crystal  space group  theory  remark  calculated band gap [eV]  experiment
Na2ZrTeO6  P21/c  hybrid DFT (HSE06)  -  4.68  -
LiMgPO4  Pnma  hybrid DFT (HSE06)  -  7.60  -
Mg2WO5  Cmcm  DFT (r2SCAN)  -  2.85  -
KMo2(P2O7)2  P-1  r2SCAN+U  -  0.88  -
AgBi2F12  P-1  hybrid DFT (HSE06)  -  2.66  -
Sn3Te4  R-3m  hybrid DFT (HSE06)  -  0.00  -
B3 MgTe  -  hybrid DFT (HSE06)  -  3.33  band gap 3.5 eV (quoted in the Experimental column of Table 1)
Sn2O3  R-3  hybrid DFT (HSE06)  -  3.54  -
La2Si3O9  P63/m  GW (G0W0 from HSE06)  -  7.60  -
Ni5Al2  Cccm  DFT (r2SCAN)  -  0.00  -
Ba8HfTi7O24  I4mm  hybrid DFT (HSE06)  -  3.34  -
Pr4Mg5Ge6  Cmc21  hybrid DFT (HSE06)  4f levels left out  0.00  -